Simulation summary

HSE06+SOC predicts that GeSi5N8 (I-4) has a computed widest gap near the Fermi level of 5.254 eV and a computed gap between filled and empty levels of 5.254 eV.
HISS predicts that Pb3SnS3Se (R3m) has a computed widest gap near the Fermi level of 0.704 eV and a computed gap between filled and empty levels of 0.704 eV.
evGW0@r2SCAN gives orthorhombic silver cadmium gallium sulfide (AgCd2GaS4) (Pmn2_1) a computed widest gap near the Fermi level of 2.133 eV and a computed gap between filled and empty levels of 2.133 eV. Measurements on AgCd2GaS4 (Pmn21) find a band gap of 2.15 eV (300 K).
DD-RSH-CAM gives a neutral S vacancy defect (Vac(S)) (site 4 of 4) in monoclinic cesium indium sulfide (CsIn5S8) (C2/m) (28-atom supercell) a computed widest gap near the Fermi level of 2.156 eV and a computed gap between filled and empty levels of 2.156 eV.
r2SCAN50 predicts that a neutral Sc vacancy defect (Vac(Sc)) in rhombohedral scandium zinc bismuth oxide (ScZn2BiO6) (R3) (40-atom supercell) (remark: doubtful) has a computed widest gap near the Fermi level of 3.976 eV.
PBEsol predicts that P on the As site (P(As)) in triclinic Ag2AlAsS4 (P1) (on 1 of 4 sublattice sites) (remark: doubtful: the cells may differ in a second way, such as a distortion that only some of them made, so their differences needn't come from the stated change) has a computed widest gap near the Fermi level of 1.264 eV and a computed gap between filled and empty levels of 1.264 eV.
evGW@r2SCAN gives Se on the O site (Se(O)) (site 3 of 3) in monoclinic Na3InP2O8 (C2/m) (on 1 of 24 sublattice sites) a computed widest gap near the Fermi level of 6.522 eV and a computed gap between filled and empty levels of 6.522 eV.
r2SCAN0 gives Se on the Br site (Se(Br)) in orthorhombic K3F2Br (Immm) (on 1 of 5 sublattice sites) a computed widest gap near the Fermi level of 3.083 eV, a computed gap between filled and empty levels of 2.736 eV, a net spin moment of the cell of 1 μB and a largest spin moment on one atom of 0.833 μB.